First-principles data

When positive charge carriers (holes) in Sr3Al2P4 [C2/c, No. 15] is calculated with r2SCAN + spin-orbit coupling, the thermoelectric power (TEP) at room temperature with doping of 1e+18 per cubic centimetre is 435 μV K⁻¹, the thermoelectric power (TEP) at room temperature with doping of 1e+19 per cubic centimetre is 243 μV K⁻¹, the thermoelectric power (TEP) at room temperature with doping of 1e+20 per cubic centimetre is 91 μV K⁻¹ and the thermoelectric power (TEP) at room temperature with doping of 1e+21 per cubic centimetre is 13 μV K⁻¹. When Sr2FeRuO6 [C2/m, No. 12] is calculated with r2SCAN+U, the vibrational free energy at 50 K is 58 meV/atom, the vibrational free energy at 100 K is 56 meV/atom, the vibrational free energy at 200 K is 45 meV/atom, the vibrational free energy at 298 K is 26 meV/atom, the vibrational free energy at 600 K is -70 meV/atom and the vibrational free energy at 1000 K is -254 meV/atom. When BaSm2PtO5 [P4/mbm, No. 127] is calculated with r2SCAN, the electron Fröhlich parameter α_e is 2.26, the electron polaron binding energy is 108 meV, the polaronic electron mass is 1.1 m0, the Fröhlich coupling constant α for holes is 4.37, the hole polaron binding energy is 217 meV and the average ħω_LO is 47 meV. When positive charge carriers (holes) in cotunnite-type BaH2 is calculated with r2SCAN + spin-orbit coupling, the thermoelectric power (TEP) at room temperature with doping of 1e+18 per cubic centimetre is 614 μV K⁻¹, the thermoelectric power (TEP) at room temperature with doping of 1e+19 per cubic centimetre is 416 μV K⁻¹, the thermoelectric power (TEP) at room temperature with doping of 1e+20 per cubic centimetre is 221 μV K⁻¹ and the thermoelectric power (TEP) at room temperature with doping of 1e+21 per cubic centimetre is 62 μV K⁻¹. When full-Heusler Co2FeGa (for T = 300 K) is calculated with r2SCAN, the median phonon mean free path for heat conduction is 29 nm, the median group speed of heat-conducting phonon modes is 2.6 km/s and the median phonon scattering time for heat-carrying modes is 11 ps. We ran r2SCAN on YBi(PO4)2 [I-4m2, No. 119] and found that its elastic tensor component C11 is 242 GPa, its elastic tensor component C12 is 35.3 GPa, its elastic tensor component C13 is 97.7 GPa, its elastic tensor component C33 is 358 GPa, its elastic tensor component C44 is 54.2 GPa and its elastic tensor component C66 is 10.8 GPa. When Ba3SrTa2O9 (P63/mmc) is measured, the volume is 16.34 Å³/atom (diffraction). When Ba3SrTa2O9 [P-3m1] is calculated with r2SCAN, the atomic volume is 15.5 Å^3/atom. We ran r2SCAN on the Sc 2p core level of BiScUO6 [P-31c] (reference: scandium, in space group 194) and found that its binding energy E_B (E_VBM = 0) is 398.91 eV, its core-level binding energy shift is 0.61 eV, its core-level binding energy shift due to initial-state effects is -1.76 eV and its final-state relaxation component of ΔBE is 2.37 eV.